compound; space group; theory; modulus of rigidity [GPa]; modulus of elasticity in tension [GPa]; experimental value
rhombohedral zirconium oxide (Zr₃O₂); R3̄c; r2SCAN; 109; 274; -
trigonal promethium aluminum nitride (Pm₈Al₃N₆); P3̄m1; r2SCAN; 74; 181; -
monoclinic Mn₃O₂(TeO₃)₂; C2/m; r2SCAN+U+rVV10; 32; 79; -
monoclinic manganese chromium oxide (MnCr₃O₆); P2₁; r2SCAN+U; 104; 271; -
AuBiSb; P213; r2SCAN; 22.3; 61; -
orthorhombic hafnium titanium nitride (Hf₆Ti₂N₉); Immm; r2SCAN; 155; 387; -
trigonal yttrium thorium beryllium silicide (YThBe₂Si₂); P3̄m1; r2SCAN; 91; 212; -
tetragonal technetium germanide (Tc₅Ge₃); I4/mcm; r2SCAN; 77; 211; -
monoclinic potassium barium bismuth telluride (KBa₃BiTe₂); Cc; r2SCAN; 15; 38; -
tetragonal NaTi₃ReRu₂AlBi; I4̄m2; r2SCAN; 40; 103; -
YHf15Ge16; Cm; r2SCAN; 69; 176; -
cubic cesium astatide (CsAt); Pm3̄m; r2SCAN+rVV10; 8; 21; -
tetragonal AgMgBeAlTe₄; I4̄; r2SCAN+rVV10; 20; 52; -
epsilon-Cu₃Sn; Cmcm; r2SCAN; 46; 123; Cu3Sn (Pmmn): shear modulus = 41.69 GPa (293 K, from Young's modulus and Poisson's ratio measured in compression), Young's modulus = 108.3 GPa (293 K, static compression test)
NbCr4N; P4/nmm; r2SCAN; 141; 329; -
Mn2FeCo3Si2; Pn-3m; r2SCAN; 124; 317; -